HfPtGe2(100) surface (space group #31), 3.8 Å thick film
functional: PBE
EA: 4.04 eV

CdZnTe2(100) surface (space group #31), 6.8 Å thick film
functional: BLYP+D3(BJ)
EA: 3.00 eV

SnSi3 (space group P3m1), (11-20) surface, 12.2 Å film, hydrogen-capped
functional: HSE06
EA: 3.32 eV

MgSn2O3(010) surface (space group #11), 4.0 Å thick film
functional: PBE
EA: 2.40 eV

α-gallium oxide(0001) surface, 6.7 Å thick film
functional: PBEsol
EA: 4.09 eV
observed: Ga2O3 (C2/m): electron affinity = 4 eV

rock-salt SrTe (space group Fm-3m), (110) surface, 7.0 Å film
functional: PBEsol
EA: 2.82 eV
observed: SrTe (Fm-3m): electron affinity = 2.4 eV (temperature dependence of conductivity and thermionic emission)

Ge2AsP, Si_As center (site 3 of 3) in a sheet, dopant: Si, 16.7%
functional: PBE
remark: doubtful
EA: 4.97 eV

rutile HfO2 (space group P42/mnm), (001) surface, 6.4 Å film
functional: HSEsol
EA: 1.98 eV
observed: HfO2 (phase not stated): electron affinity = 2.7 eV

MgZn3O4 (space group Amm2), (010) surface, 11.9 Å film
functional: PBEsol
EA: 5.84 eV

2H-molybdenum ditelluride, 2D form, 1-layer-thick film
functional: rev-vdW-DF2
EA: 3.98 eV
observed: MoTe2 (P63/mmc): electron affinity = 4.14 eV (film, 5.6 nm, UPS valence edge combined with the Tauc gap)

CaGaGeH(11-20) surface (space group #156), 8.3 Å thick film
functional: LAK
EA: 3.48 eV

alpha-lead fluoride(001) surface, 3.8 Å thick film
functional: r²SCAN
EA: 1.89 eV

hexagonal La2O3 (space group P-3m1), (001) surface, 18.1 Å film
functional: PBE
EA: 1.47 eV
observed: La2O3 (P-3m1): electron affinity = 1.9 eV

Si3C2Ge(100) surface (space group #44), 6.5 Å thick film
functional: r²SCAN
EA: 4.78 eV

Ga2PAs(100) surface (space group #31), 4.0 Å thick film
functional: HSE06@PBE
EA: 3.47 eV

HfZrSe4 (space group #12), 2D form, 2L
functional: PBEsol
EA: 5.18 eV

TlVO3 (thallium metavanadate) (space group #57), (010) facet, 16.4 Å thick film
functional: r²SCANh
EA: 4.01 eV

In2TeSe, P substituting for Te in a sheet, 25% P
functional: PBE+D4
remark: doubtful
EA: 5.28 eV

WS2 (tungsten disulfide), 2D form
functional: revTPSS
EA: 3.92 eV

ZrNF (zirconium nitride fluoride) (space group #14), (001) facet, 5.3 Å thick film
functional: HSE06@PBE
EA: 1.26 eV

PbCdTe2(100) surface (space group #31), 9.1 Å thick film
functional: PBE
EA: 4.25 eV

ScAlO3 (space group R3c), (11-20) surface, 10.1 Å film
functional: PBE
EA: 2.85 eV

GeSiCSn(11-20) surface (space group #156), 7.5 Å thick film
functional: r²SCAN
EA: 4.40 eV

Sn3SiS8 (space group #12), 2D form, 2L
functional: rVV10
EA: 5.49 eV

TiPtSi2 (space group Pmn21), (100) surface, 3.6 Å film
functional: PBE
EA: 3.83 eV

HfZrO4 (HZO) (space group #11), (010) facet, 7.1 Å thick film
functional: PBEsol
EA: 2.36 eV

rutile GeO2 (space group P42/mnm), (100) surface, 8.9 Å film
functional: WC
EA: 6.50 eV

CdHfCl6 (space group #146), 2D form, 1-layer-thick film
functional: PBE+D3(BJ)
EA: 4.26 eV

wurtzite cadmium telluride(10-10) surface, 7.9 Å thick film
functional: r²SCAN
EA: 3.76 eV
observed: CdTe (F-43m): electron affinity = 4.4 eV (approximate value)

AlGaPAs(010) surface (space group #26), 20.4 Å thick film
functional: HSE06@PBE
EA: 3.87 eV

Ge2Sb2S5 (space group #164), 2D form, 2L
functional: rev-vdW-DF2
EA: 5.10 eV

monoclinic scandium oxide(100) surface, 4.3 Å thick film
functional: PBE
EA: 1.91 eV